Simulation summary

Experimentally, GaN (F-43m) has a zone-centre TO phonon of 555 cm⁻¹ (zincblende, 298 K, Raman). At the PET-MAD, harmonic, on a structure that the potential relaxed and DFT didn't level, zinc-blende gallium nitride (F4̄3m) shows a TO phonon frequency at Γ of 550 1/cm.

Measurements on PbO2 (P42/mnm) find a = 4.946, c = 3.379 Å (rutile). At the vdW-DF2 level, beta-lead dioxide shows an a of 5.176 Å and a lattice constant c of 3.552 Å.

In experiments on CuS (P63/mmc), the highest zone-centre phonon is 475 cm⁻¹ (film, Raman spectroscopy). At the r²SCAN level, covellite CuS (P63/mmc) (remark: without LO-TO splitting) shows a highest phonon wavenumber at q = 0 (without LO–TO splitting) of 450 1/cm.

Experimentally, NaBr (Fm-3m) has a band gap of 7.5 eV (NaCl structure). At the B3LYP level, NaCl-type sodium bromide (on the r2SCAN+rVV10 structure) shows a calculated minimum direct band gap of 5.84 eV.

Experimentally, B4C (R-3m) has a shear modulus of 200 GPa (ceramic, average over several tests, plate impact tests), a Young's modulus of 448 GPa (293 K) and a Poisson's ratio of 0.17 (ceramic, density 2.52 g/cm3). At the LDA level, rhombohedral boron carbide shows an isotropic shear modulus of 178 GPa, an aggregate Young's modulus of 428 GPa, an isotropic Poisson's ratio of 0.206, a second-order elastic constant C11 of 522 GPa, a second-order elastic constant C12 of 132 GPa and a second-order elastic constant C13 of 83.3 GPa.

As measured, ZnSnAs2 (I-42d) has an electronic permittivity of 13 (in the basal plane). According to r2SCAN+rVV10 with independent particles and G0W0's gap, chalcopyrite zinc tin arsenide (on the r2SCAN+rVV10 structure) has a high-frequency dielectric constant of 12.7.

In experiments on MnMoO4 (C2/m), a = 10.469, b = 9.516, c = 7.143 Å (single crystal, single-crystal X-ray diffraction, on the paper's own axes). At the HSE level, α-MnMoO4 (C2/m) shows an a of 10.529 Å, a cell length b of 9.563 Å, a lattice constant c of 7.157 Å and a β angle of 105.78 deg.

Measurements on Mg3Bi2 (P-3m1) find a bulk modulus of 37 GPa (trigonal CaAl2Si2-type, 300 K, equation of state fit to powder XRD). At the r2SCAN0 level, α-Mg3Bi2 (P-3m1) shows a bulk elastic modulus of 44 GPa.